MgCr₂ZrTe₅ (P2₁/m) was studied in r²SCAN+rVV10, where its density equals 6.18 g/cm³, its energy above competing phases equals 40 meV/atom, its cohesive energy equals 3.81 eV/atom and its states at Fermi level equals 0.32 per eV per atom.
Within r2SCAN meta-GGA, V₅Fe₂Si (Pn3̄m) is found to have a density of 6.57 g/cm³, an energy above competing phases of 106 meV/atom, a cohesive energy of 4.87 eV/atom and a states at Fermi level of 0.37 per eV per atom.
Within r2SCAN meta-GGA, Ba₂Ir₂S₅ (Pca2₁) is found to have a net magnetic moment of 0.0 μB/atom.
Within r²SCAN+U, CoZrRuO₆ (P2/m) is found to have a formation energy of -2.0 eV/atom.
Cu(OH)Br (P2₁/c) was studied in HSE06+D3, where its theoretical band gap equals 2.5 eV.
A15 Mo₃Si (Pm3̄n) was studied in r²SCAN+DMFT at 600 K with a fixed double counting, paramagnetic, where its paramagnet's gap by DMFT equals 0.0 eV, its mass enhancement by DMFT equals 1.10, its largest instantaneous local moment along one axis by DMFT equals 1.73 μB and its paramagnet's largest lasting local moment along one axis by DMFT equals 0.00 μB. When it is measured, the band gap is 0 eV (a metal, no gap).
Fe₁₁Ti₄O₂₄ (Cc) was studied in r²SCAN+U, where its largest atomic moment equals 3.93 μB, its magnetisation equals 0.93 T and its lead of parallel spins over the best other order equals -84 meV per magnetic atom.
Within r²SCAN+rVV10, HfSnO₄ (Pca2₁) is found to have a formation energy of -2.8 eV/atom.
Within r²SCAN+rVV10, Al₃Si₄Sb₃ (Imm2) is found to have a density of 3.68 g/cm³, an energy above competing phases of 105 meV/atom and a cohesive energy of 3.93 eV/atom.
Within r²SCAN+U, by a search for non-collinear orders, Fe₄Mo₂O₉ (P1̄) is found to have a net moment with spins free to turn of 0.00 μB per formula unit.
SrCoO₂F (P2₁) was studied in r²SCAN+U, where its density equals 4.46 g/cm³ and its energy above competing phases equals 133 meV/atom.
The (011) surface of BeH(BH4) (I212121) was studied in r2SCAN meta-GGA, where its surface energy equals 0.2 J/m2.